Calculated properties

crystal & space group & system & functional & remark & result & observed \\
\hline
ScCa$_{2}$BiO$_{6}$ & R3 & - & r2SCAN+D3(BJ)-ATM & doubtful & directionally averaged hole effective mass (harmonic mean) 2.930 m0 & - \\
MgZnPbSnS$_{4}$ & P2/m & - & PBEsol & - & calculated band-gap energy 0.00 eV & - \\
Ti$_{2}$RuB$_{2}$ & P4/mbm & - & vdW-DF-cx & - & mean density of states in a window of roughly ±0.2 eV centred on E$_{F}$ 0.211 states/eV per atom & - \\
RbMgZnBO$_{3}$Br$_{2}$ & R3 & - & PBEsol & - & lowest optical phonon frequency at Γ (imaginary shown as negative) 33.25 1/cm; average ε$_{∞}$ 2.557; long-wavelength index of refraction (isotropic average) 1.599; birefringence n$_{∥}$ − n$_{⊥}$ relative to the optic axis 0.016 & - \\
CdSnN2 & I-42d & - & optB88-vdW & - & lowest optical phonon frequency at Γ (imaginary shown as negative) 100.5 1/cm & - \\
ordered RuGa$_{0.5}$Al$_{0.5}$ & P4/mmm & - & MACE-MPA-0 (machine-learned potential) & - & cell volume per atom 13.8 Å^3/atom & - \\
Ta$_{2}$ZrN$_{3}$ & P$\bar{6}$2c & - & HSE06 & - & calculated band-gap energy 0.00 eV & - \\
La2Ni2Zn & C2/m & - & PET-OMat-S (machine-learned potential) & - & cell volume per atom 20.6 Å^3/atom & - \\
In$_{3}$Al$_{3}$NP$_{5}$ & P3m1 & - & GFN1-xTB (tight binding) & - & G$_{H}$ 28.12 GPa; polycrystalline Young's modulus (Hill) 74.34 GPa; elastic stiffness c11 115.2 GPa; elastic stiffness c12 52.09 GPa; elastic stiffness c13 43.07 GPa; elastic stiffness c33 119.7 GPa & - \\
Sc$_{2}$Co$_{2}$Al & Immm & - & PBEsol & - & bulk modulus K 125 GPa & - \\
IrPtSn$_{4}$ & P4/mmm & - & PET-OMat-S (machine-learned potential) & without LO-TO splitting & top zone-centre optical mode 163 1/cm & - \\
copper monoxide & Pnma & - & r2SCAN+D3(BJ)+SOC & - & cell volume per atom 9.8 Å^3/atom & CuO (C2/c): volume 10.13 Å³/atom (diffraction) \\
NbAuAl$_{2}$ & P4/mmm & ε$_{biax}$ = -1% in the (100) plane & r2SCAN & without LO-TO splitting & top zone-centre optical mode 340 1/cm & - \\
Zr$_{2}$ZnGa$_{5}$ & Cmmm & - & r2SCAN & - & calculated band-gap energy 0.00 eV & - \\
W$_{3}$MoS$_{4}$Te$_{4}$ & P3m1 & ε$_{biax}$ = -3% in the (0001) plane & PET-OMAD-S+D3(BJ) (machine-learned potential) & - & lowest optical phonon frequency at Γ (imaginary shown as negative) 20.92 1/cm & - \\
Ag2SiTeO6 & R3 & - & HSE06 & doubtful: it includes the strain energy of another functional's geometry & ΔE$_{f}$ -1.21 eV atom⁻¹ & - \\